Simulation summary

Formula, Space group, Case, Functional, Remark, Result, experiment
LaSF, "R-3m, No. 166", -, GW (G₀W₀@r2SCAN), -, calculated lowest direct band-gap energy E_dir 4.551 eV, "LaSF (P4/nmm): band gap = 2.71 eV (powder, diffuse reflectance)"
In4Br3Cl, Cm, -, SevenNet-l3i5 (machine-learned potential), -, B_0 7 GPa, -
HfPbGe2O8, P2/m, -, PET-OMat-S (machine-learned potential), -, Hill-averaged shear modulus G_H 91.72 GPa; Young's modulus (Voigt–Reuss–Hill average) 234.3 GPa; Poisson's ratio (Voigt–Reuss–Hill average) 0.277; longitudinal sound velocity v_l (polycrystalline) 6.180 km/s; transverse sound velocity v_t of the polycrystalline aggregate 3.430 km/s; Θ_D (elastic) 501.1 K, -
BiScKCsSe4, "P2/m, No. 10", -, PET-OMAD-S (machine-learned potential), -, lowest ω_opt(Γ) (< 0 if imaginary) 42.24 cm^-1, -
MgZn4S4Se, R3m, +3% biaxial strain in the (0001) plane, r²SCAN, -, lattice parameter along the a axis 4.002 angstrom; c-axis length 46.85 angstrom; calculated density 3.780 g cm⁻³; average distance from each atom to its closest neighbor 2.377 angstrom; minimum first-shell coordination distance d_min of Zn 2.342 angstrom; maximum first-shell bond length around zinc 2.456 angstrom, -
Mo3W5, "P-4m2, No. 115", -, PET-MAD-S 1.6 (machine-learned potential), -, Hill-averaged shear modulus G_H 91.14 GPa; Young's modulus (Voigt–Reuss–Hill average) 241.2 GPa; stiffness matrix element C11 410.4 GPa; stiffness matrix element C12 132.6 GPa; stiffness matrix element C13 138.0 GPa; stiffness matrix element C33 410.9 GPa, -
MgZn3Te4, P-43m, +1.5% biaxial strain in the (110) plane, PBEsol, -, lowest ω_opt(Γ) (< 0 if imaginary) 52.81 cm^-1, -
SnV6Sb, "Pm-3, No. 200", -, r²SCAN, -, lattice parameter along the a axis 4.920 angstrom; calculated density 7.614 g cm⁻³; average distance from each atom to its closest neighbor 2.502 angstrom, -
PbSnHg2As4, "I-42m, No. 121", -, HSE06, -, calculated band gap 0.00 eV, -
CaV2O6, C2/m, -, PBEsol, doubtful, mean atomic volume 15.0 A^3/atom, -
Al3InSb4, "I-42m, No. 121", -, HSE06, -, calculated lowest direct band-gap energy E_dir 1.673 eV, -
AgPtCd6, "Amm2, No. 38", -, PET-OMat-S (machine-learned potential), -, B_0 70 GPa, -
Al2GaAs3, "Immm, No. 71", -, HSE06, -, average DOS within approximately ±0.2 eV of the Fermi level 0.405 states/eV per atom, -
W4HfSc, "F-43m, No. 216", -, PBEsol, without LO-TO splitting, highest phonon wavenumber at q = 0 (without LO–TO splitting) 266 cm^-1, -
NbAl3, Pm-3m, -, PBEsol, -, average DOS within approximately ±0.2 eV of the Fermi level 0.548 states/eV per atom; average band velocity magnitude at E_F 5.316 10⁵ m/s, -
zircon-type ZrSiO4, -, -, PET-OMat-S+D3(BJ) (machine-learned potential), -, lattice thermal conductivity (κ_xx + κ_yy + κ_zz)/3 at 300 K 19.36 W/mK; in-plane (⊥ c) lattice thermal conductivity at 300 K 17.97 W/mK; c-axis lattice thermal conductivity at 300 K 22.16 W/mK; orientation-averaged phonon thermal conductivity at 300 K for isotopically pure material 19.75 W/mK, "thermal conductivity = 5.02 W/(m K) (zircon, ceramic, 298 K), thermal conductivity = 4.01 W/(m K) (zircon, single crystal, in the basal plane, 318.7 K, natural crystal with some impurity), thermal conductivity = 4.8 W/(m K) (zircon, along c, 298 K)"
TiAgNaRb2S4, "C222, No. 21", cell parameters taken from Rb2NaAgTiSe4, r²SCAN, without LO-TO splitting, highest phonon wavenumber at q = 0 (without LO–TO splitting) 410 cm^-1, -
ScSb, "P63/mmc, No. 194", 0.5 GPa, r²SCAN, -, dilatation ΔV/V -0.708 %, -
AlBN2, "Pmn21, No. 31", -0.5% biaxial strain parallel to (001), PBEsol, without LO-TO splitting, highest phonon wavenumber at q = 0 (without LO–TO splitting) 1007 cm^-1, -
AuScO2, "P63/mmc, No. 194", -, PBEsol, -, calculated band gap 1.89 eV, -
Al2GaP2N, "Imm2, No. 44", -, r²SCAN, without LO-TO splitting, highest phonon wavenumber at q = 0 (without LO–TO splitting) 543 cm^-1, -
HfMoInN, P-3m1, -, HSE06, -, calculated band gap 0.00 eV, -
RbCs3Br4, "Cmmm, No. 65", under uniaxial strain of +3% in the [001] direction, r²SCAN, without LO-TO splitting, highest phonon wavenumber at q = 0 (without LO–TO splitting) 86 cm^-1, -
AuKSeS, "Pmc21, No. 26", -, optB88-vdW, -, formation energy -0.68 eV per atom, -
CaSi2, "P4332, No. 212", -, MACE-MPA-0 (machine-learned potential), -, mean atomic volume 21.4 A^3/atom, CaSi2 (P-3m1): volume = 22.25 Å³/atom (diffraction)
Pb4Mg2S5Se, "Pmm2, No. 25", -, PBEsol, without LO-TO splitting, highest phonon wavenumber at q = 0 (without LO–TO splitting) 297 cm^-1, -
Zr3S2, "I4/mmm, No. 139", -, HSE06+D3(BJ), -, average DOS within approximately ±0.4 eV of the Fermi level 0.336 states/eV per atom, -
K3P, P63/mmc, -, vdW-DF-cx, -, mean atomic volume 34.7 A^3/atom, -
Zn4S2SeTe, "P3m1, No. 156", -, PBEsol, -, B_0 65 GPa, -
α-Pd3Nb, -, [110]–[001] shear strain: +5.4%, r²SCAN, -, average DOS within approximately ±0.2 eV of the Fermi level 0.449 states/eV per atom; average band velocity magnitude at E_F 4.757 10⁵ m/s; strain energy 15.67 meV atom⁻¹; τ 6.095 GPa, -
Mn2BaSb2, "I4/mmm, No. 139", "+3% uniaxial deformation along [100], cell otherwise fixed", PBEsol, not the ground state, net spin moment 1.45 μ_B/atom, -
AlB2N3, "Cmc21, No. 36", "(001)-plane biaxial strain: +3%, cell clamped out of plane", HSE06, -, calculated band gap 5.58 eV, -